Calculated properties

Task: estimate the PBE+U result for Cr4 F2 Ir2 O9 [No. 12].
Answer: net magnetization 0.61 μB/atom

Task: estimate the r²SCAN result for Co1 Fe3 Pt8 [No. 10] (remark: not the ground state).
Answer: net magnetization 1.28 μB/atom

Q: What does PBE+U give for Al2 Co2 Fe2 O9 [No. 55]?
A: The net magnetization is 0.00 μB/atom.

Task: estimate the PBE result for a free-standing 2D crystal of Mn1 Se1 (remark: not the ground state).
Answer: net magnetization 0.69 μB/atom

Task: estimate the LDA result for CaMnSnO4 [Imma] (+1% uniaxial strain along [100]).
Answer: net magnetization 0.69 μB/atom

Q: What does vdW-DF-cx give for Al4 Co2 Mo1 W1 [No. 25] (remark: not the ground state)?
A: The net magnetization is 0.08 μB/atom.

Q: What does PBE give for Zr10CrSb5 [I422]?
A: The net magnetization is 0.06 μB/atom.

Q: What does HSE06 give for Mn2P2S3Se3 [R3] (+0.5% biaxial strain in the (0001) plane)?
A: The net magnetization is 0.00 μB/atom.

Task: estimate the WC result for Cr1 N6 Nb3 Ti2 [No. 156] (uniaxially strained by -2% along [112̄0]).
Answer: net magnetization 0.18 μB/atom

Q: What does PBE give for C3 Cr1 Hf1 W1 [No. 156]?
A: The net magnetization is 0.32 μB/atom.

Q: What does PBE give for Fe5 Mn1 Ni6 [No. 123] ((001) in-plane biaxial strain of -1%)?
A: The net magnetization is 1.47 μB/atom.

Task: estimate the LDA result for Hf1 Se4 V1 [No. 10].
Answer: net magnetization 0.15 μB/atom

Q: What does PBEsol give for Fe1 Mn1 Ni9 Pt1 [No. 38] (+4.5% uniaxial deformation along [100], cell otherwise fixed)?
A: The net magnetization is 1.02 μB/atom.

Q: What does PBE give for Fe1 Ni3 Pd3 Pt1 [No. 115] (keeping the FeCo₃PtNi₃ lattice)?
A: The net magnetization is 0.71 μB/atom.

Q: What does LDA give for Cu1 Ni1 [No. 221]?
A: The net magnetization is 0.00 μB/atom.

Q: What does PBEsol give for Ba3 Mn2 O9 Rh1 [No. 160]?
A: The net magnetization is 0.06 μB/atom.

Q: What does rev-vdW-DF2 give for VO₂(R) (under biaxial strain of +2.4% in the (001) plane, other dimensions fixed)?
A: The net magnetization is 0.33 μB/atom.

As measured, Ce1 Si1 (Pnma) has a saturation moment per atom of 0.875 μB (orthorhombic FeB-type, single crystal).
Task: estimate the PBE result for Ce1 Si1 [No. 62].
Answer: net magnetization 0.42 μB/atom

Q: What does SCAN give for Ba1 Cr1 Sb2 [No. 139] (remark: not the ground state)?
A: The net magnetization is 0.99 μB/atom.

Task: estimate the PBE result for Cr2SeTe [P-6m2].
Answer: net magnetization 1.96 μB/atom

Task: estimate the LDA result for Fe2CoPd [Cmmm] (+2% biaxial strain in the (010) plane).
Answer: net magnetization 1.83 μB/atom

Q: What does r²SCAN give for cubic perovskite PbVO₃?
A: The net magnetization is 0.20 μB/atom.

Q: What does PBE give for Ag1 Ni1 [No. 166] (remark: doubtful)?
A: The net magnetization is 0.12 μB/atom.

Task: estimate the PBE result for Mn2AlC2 [Cmmm] (on the lattice of Mn2AlB2).
Answer: net magnetization 0.57 μB/atom